compound & space group & system & theory & remark & maximum zone-center phonon frequency (no LO-TO splitting) [1/cm] & measured \\
\hline
alpha-lithium metaaluminate & - & -1% biaxial strain in the (0001) plane & rigid-ion Morse (force field) & without LO-TO splitting & 860 & - \\
cubic aluminum antimonide & - & - & r2SCAN+D3(BJ) & without LO-TO splitting & 320 & highest zone-centre phonon 319 cm⁻¹ (infrared reststrahlen reflectivity) \\
zincblende gallium(III) arsenide & - & - & PBEsol & without LO-TO splitting & 268 & highest zone-centre phonon 267.5 cm⁻¹ (zone-centre TO phonon) \\
rhombohedral BaZnC2O6 & R-3m & - & PBEsol & without LO-TO splitting & 1417 & - \\
cubic perovskite barium titanium oxide & - & -2% biaxial strain in the (001) plane & PBE & without LO-TO splitting & 475 & unstrained BaTiO3 (P4mm): highest zone-centre phonon 519 cm⁻¹ (polycrystal, Raman) \\
tetragonal WGeSi & P4mm & - & MACE-MPA-0 (machine-learned potential) & without LO-TO splitting & 395 & - \\
hexagonal Ag2AlBC2 & P-6m2 & - & MACE-MPA-0 (machine-learned potential) & doubtful: it relaxed to a cell whose proportions differ from the given one's by over 8%; without LO-TO splitting & 936 & - \\
B20 CoSi & P213 & +0.5% biaxial strain in the (111) plane & PBE & without LO-TO splitting & 422 & unstrained CoSi (P213): highest zone-centre phonon 420 cm⁻¹ (single crystal, infrared reflectivity) \\
rhombohedral BaMgS2 & R-3m & - & PW91 & without LO-TO splitting & 257 & - \\
RuMg & P4/mmm & - & WC & without LO-TO splitting & 306 & - \\
trigonal EuGeN2 & P3m1 & - & PET-OMat-S (machine-learned potential) & without LO-TO splitting & 693 & - \\
Al4PAs2Sb & R3m & +1% uniaxial strain along [0001], other dimensions held & r2SCAN & without LO-TO splitting & 425 & - \\